Band gap: theory against experiment

fcc Ag: calculated: DFT (r2SCAN) 0.00 eV; DFT (PBE) 0.00 eV; DFT-LDA 0.00 eV | expt.: 0 eV (a metal, no gap)
anti-Th3P4-type La4Bi3: calculated: DFT (PBEsol) 0.00 eV; r2SCAN+rVV10 0.00 eV; DFT-LDA 0.00 eV | expt.: 0 eV (anti-Th3P4 type, a metal, no gap)
Sn2SbS2I3 (Cmcm): calculated: DFT-LDA 0.57 eV; rev-vdW-DF2 0.65 eV | expt.: 1.77 eV (orthorhombic)
wurtzite GaN: calculated: hybrid DFT (HSE06) 3.20 eV; DFT (PBE) 1.74 eV; mBJ 3.12 eV | expt.: 3.4 eV (wurtzite, at Γ); 3.42 eV (wurtzite, 300 K); 3.39 eV (2H, 300 K)
BaAg2GeS4 (I-42m): calculated: PBE0 1.97 eV; hybrid DFT (HSE06) 1.66 eV; DFT (PBEsol) 0.45 eV | expt.: 2.02 eV (tetragonal)
cinnabar (HgS) (P3221): calculated: GW (G0W0@LDA) 1.88 eV; GW (G0W0@PBE) 1.98 eV; DFT (PBE) 1.28 eV | expt.: 2.1 eV (red HgS)
V3Sb2 (R-3m): calculated: DFT (PBEsol) 0.00 eV; DFT-LDA 0.00 eV; DFT (PBE) 0.00 eV | expt.: 0 eV (a metal, no gap)
CaFe2O4-type SrY2O4: calculated: GW (G0W0@r2SCAN) 6.07 eV; DFT (PBEsol) 3.67 eV; DFT (r2SCAN) 4.29 eV | expt.: 6.1 eV (vacuum-ultraviolet reflectance)
TaIrGe (F-43m): calculated: DFT (PBE) 0.94 eV; mBJ 1.10 eV; DFT (PBEsol) 0.90 eV | expt.: 1.64 eV (cubic half-Heusler (LiAlSi-type), ceramic, 300 K, UV-vis diffuse reflectance)
NbSe3 (P21/m): calculated: r2SCAN+D4 0.00 eV; r2SCAN+rVV10 0.00 eV | expt.: 0 eV (a metal, no gap)
BiMn2O5 (Pbam): calculated: hybrid DFT (HSE06) 2.79 eV; DFT-LDA 0.43 eV; DFT (PBE) 0.89 eV | expt.: 1.2 eV (approximate value)
CeRuSiH (P4/nmm): calculated: hybrid DFT (HSE06) 0.00 eV; DFT (PBEsol) 0.00 eV; DFT (r2SCAN) 0.00 eV | expt.: 0 eV (a metal, no gap)